DFT results

HSEsol predicts that zircon-type BiVO4 has a cell parameter a of 7.245 Å and a c lattice constant of 6.368 Å. When BiVO4 (I41/amd) is measured, a = 7.307, c = 6.466 Å.

G0W0 and the Wannier-Mott model, for the lowest exciton, which may be dark or indirect gives chalcopyrite AgAlSe2 (geometry: r2SCAN) (remark: with the binding by the Wannier–Mott model) a computed Eg^opt of 2.55 eV. Experimentally, it has a band gap of 2.55 eV (chalcopyrite).